Calculations on tetragonal BaYB12 (P4/mmm, #123) with hybrid DFT (HSE06) yield a density of states within about 0.4 eV of the Fermi level of 0.062 states/eV per atom.
Calculations on a neutral Sn-on-Rh antisite (site 3 of 3) in Rh4Sn5 (Fmmm) (36-atom cell) with hybrid DFT (HSE06) yield a density of states within about 0.4 eV of the Fermi level of 0.276 states/eV per atom.
With BEEF-vdW, we obtain for the neutral silicon self-interstitial (Si(i)) in rhombohedral SrNiSi2 (R3m, #160) (32-atom cell) a density of states within about 0.4 eV of the Fermi level of 0.354 states/eV per atom.
With PBEsol+SOC, we obtain for BaNi4O8 (R-3m) a density of states within about 0.4 eV of the Fermi level of 0.607 states/eV per atom, a largest spin moment on one atom of 1.068 μB and a largest orbital moment on one atom, in size of 0.081 μB.
Calculations on lanthanum on the titanium site (LaTi) (14-fold site) in cubic Ti2Ni (Fd-3m, #227) (1 in 16) with N12 yield a density of states within about 0.4 eV of the Fermi level of 1.581 states/eV per atom.
With DFT (r2SCAN), we obtain for tin on the germanium site (SnGe) in tetragonal Y2CdGe2 (P4/mbm, #127) (1 in 12) a density of states within about 0.4 eV of the Fermi level of 0.278 states/eV per atom.
In the lab, Fe3GeTe2 (P63/mmc) shows an ordered moment of 1.625 μB (for Fe, saturation moment per Fe at 0 K). Calculations on hexagonal Fe3GeTe2 (P63/mmc, #194) with TM yield a density of states within about 0.4 eV of the Fermi level of 0.620 states/eV per atom, a spin polarisation near the Fermi level of -5.75 % and a largest spin moment on one atom of 2.539 μB.
Calculations on zirconium on the yttrium site (ZrY) in orthorhombic YNi5B2 (Immm, #71) (1 in 4) with DFT (r2SCAN) yield a density of states within about 0.4 eV of the Fermi level of 0.510 states/eV per atom.
With HSE12s, we obtain for chlorine on the tellurium site (ClTe) (site 5 of 6) in trigonal HfMo3Se2Te6 (P3m1, #156) (1 in 24) a density of states within about 0.4 eV of the Fermi level of 0.237 states/eV per atom.
With DFT (r2SCAN), we obtain for Cr substituting for Al in NiAl2O4 (I41/amd) (1 in 8) a density of states within about 0.4 eV of the Fermi level of 0.289 states/eV per atom, a spin polarisation near the Fermi level of -99.99 %, a net spin moment of the cell of 11 μB and a largest spin moment on one atom of 2.880 μB.
With DFT (r2SCAN), we obtain for tin on the antimony site (SnSb) in half-Heusler MgPdSb (F-43m, #216) (5% Sn) a density of states within about 0.4 eV of the Fermi level of 0.373 states/eV per atom.
With HSE12, we obtain for C15 TaV2 (Fd-3m, #227) a density of states within about 0.4 eV of the Fermi level of 1.026 states/eV per atom.
With r²SCAN+rVV10, we obtain for hexagonal MoVS2Se2 (P-6m2, #187) a density of states within about 0.4 eV of the Fermi level of 0.314 states/eV per atom, a spin polarisation near the Fermi level of -23.04 % and a largest spin moment on one atom of 0.998 μB.
With vdW-DF3-opt2, we obtain for Ir substituting for Sr in Sr2CuO3 (Immm) (1 in 10) a density of states within about 0.4 eV of the Fermi level of 0.293 states/eV per atom.
Calculations on platinum on the palladium site (PtPd) (site 1 of 7) in orthorhombic Mo3Pd13 (Amm2, #38) (1 in 26) with hybrid DFT (HSE06) yield a density of states within about 0.4 eV of the Fermi level of 0.565 states/eV per atom.
With hybrid DFT (HSE06), we obtain for tetragonal Ba2Zn3In4Sn (P-4m2, #115) a density of states within about 0.4 eV of the Fermi level of 0.339 states/eV per atom.
With rMS-RPBEl, we obtain for a neutral indium antisite on the gold site (InAu) (5-fold site) in tetragonal Ca2Au3InAl4 (P-4m2, #115) (30-atom cell) a density of states within about 0.4 eV of the Fermi level of 0.394 states/eV per atom.
Calculations on hexagonal Ta2CoAl3 (P63/mmc, #194) with optPBE-vdW yield a density of states within about 0.4 eV of the Fermi level of 0.715 states/eV per atom.
Calculations on a neutral magnesium-site vacancy (VMg) (site 5 of 5) in tetragonal Mg12AuIn3 (P4/mmm, #123) (32-atom cell) with mBEEF (remark: doubtful) yield a density of states within about 0.4 eV of the Fermi level of 0.432 states/eV per atom.
With DFT (PBEsol), we obtain for neutral carbon at an interstitial site (C(i)) in orthorhombic ScZnGaAl (Pmmm, #47) (32-atom cell) a density of states within about 0.4 eV of the Fermi level of 0.312 states/eV per atom.
With DFT (PBEsol), we obtain for selenium on the bromine site (SeBr) (next to 3 Sc and 1 Y) in monoclinic Y2Sc2BBr5 (C2/m, #12) (1 in 15) (remark: doubtful: the average over energy may be far from the value at the Fermi level itself, and can even change the other way) a density of states within about 0.4 eV of the Fermi level of 0.379 states/eV per atom.
With DFT (LDA), we obtain for tin on the tellurium site (SnTe) in 1T-TiTe2 (1 in 18) a density of states within about 0.4 eV of the Fermi level of 0.633 states/eV per atom.
Calculations on tetragonal Hf4FeIr3 (I4/mmm, #139) with r²SCAN+rVV10 yield a density of states within about 0.4 eV of the Fermi level of 0.551 states/eV per atom, a spin polarisation near the Fermi level of 20.22 % and a largest spin moment on one atom of 2.041 μB.
Calculations on anti-rutile Ti2N with DFT (LDA) yield a density of states within about 0.4 eV of the Fermi level of 0.529 states/eV per atom.